First-principles data

DFT-PBEsol run on AgAl₈CuW₂ in P312 (remark: without LO-TO splitting) finished: ω_max(Γ) = 380 cm^-1
PET-MAD-S 1.6 (machine-learned potential) run on CuMo₃RhTi₃ in R3 finished: lowest optical phonon frequency at Γ (imaginary shown as negative) = 124.5 cm^-1
DFT-HSE06 run on BrLaO in P4/nmm, at 1 GPa finished: theoretical minimum vertical band gap = 5.258 eV [measured: BrLaO (P4/nmm) at ambient pressure: band gap 5.35 eV (powder, diffuse reflectance)]
DFT-r2SCAN run on ScTi in P-3m1, 2 + 2 superlattice (remark: doubtful) finished: volume per atom = 20.7 A^3/atom
DFT-r2SCAN run on ordered CaZr₀.₅Ti₀.₅O₃ in C2/m, on the lattice of Sr2ZrTiO6 finished: average ε∞ = 4.885, n_avg (long-wavelength limit, mean over directions) = 2.210
MACE-MPA-0 (machine-learned potential) run on Cl₃MnNa in R-3 finished: lowest optical phonon frequency at Γ (imaginary shown as negative) = 69.54 cm^-1
DSH run on half-Heusler RuTeZr, +2.4% uniaxial strain along [111], other dimensions held finished: theoretical minimum vertical band gap = 1.286 eV
r2SCAN+D3(BJ) run on CaF₈Y₂ in C2/m finished: conduction-band effective mass = 0.65 m_e
PET-OMat-S+D3(BJ) (machine-learned potential) run on MgCd2Zn5Te8 in P3m1 (remark: without LO-TO splitting) finished: ω_max(Γ) = 286 cm^-1
DFT-HSE06 run on L12 Rh₃Ta in Pm-3m, +4.5% shear strain between [110] and [001] finished: DOS near EF (about ±0.2 eV) = 0.341 states/eV per atom, average vF = 6.953 10⁵ m/s, E_strain = 19.16 meV/atom, shearing stress = 9.483 GPa
DFT-PBEsol run on PbSb2O6-type CaO₆Sb₂ in P-31m, -4.5% biaxial strain in the (0001) plane finished: lowest optical phonon frequency at Γ (imaginary shown as negative) = 128.6 cm^-1, orientation-averaged phonon thermal conductivity at 300 K = 10.68 W/m-K, lattice thermal conductivity κ⊥ (normal to c) at 300 K = 12.62 W/m-K, lattice thermal conductivity in the c direction at 300 K = 6.795 W/m-K, average lattice thermal conductivity of the isotopically pure crystal at 300 K = 10.77 W/m-K
DFT-PBEsol run on Y3GaSe2 in Immm, +2% biaxial strain in the (001) plane finished: DOS near EF (about ±0.2 eV) = 0.247 states/eV per atom, E_strain = 7.885 meV/atom, direction-averaged in-plane stress σip (positive for tension) = 2.594 GPa
DFT-HSE06 run on TiPt6Pd in P4/mmm, -2% biaxial strain in the (001) plane (remark: without LO-TO splitting) finished: ω_max(Γ) = 219 cm^-1
DFT-HSE06 run on In4GaP5 in I-4, -4.5% uniaxial strain along [100], other dimensions held finished: lowest optical phonon frequency at Γ (imaginary shown as negative) = 80.18 cm^-1
MACE-MPA-0 (machine-learned potential) run on ordered Hf₀.₅Zr₀.₅AuAl in Amm2 (remark: doubtful: it relaxed to a cell whose proportions differ from the given one's by over 8%) finished: Γ-point frequency of the computational cell's topmost phonon branch = 330.5 cm^-1, energy of mixing ΔE_mix (reference states: ZrAuAl and HfAuAl, both in space group P-6m2) = -4.713 meV/atom
DFT-PBEsol run on Al₂CuRu₃ in P4/mmm finished: ρ0λ within the basal plane = 5.266 10⁻¹⁶ Ω m², c-axis resistivity scaling figure of merit (ρ0λ) = 8.497 10⁻¹⁶ Ω m², Poisson's ratio (Hill) = 0.296, speed of sound (longitudinal, polycrystalline) = 6.416 km/s, transverse elastic wave velocity in the polycrystal = 3.455 km/s, Debye temperature (elastic) = 488.9 K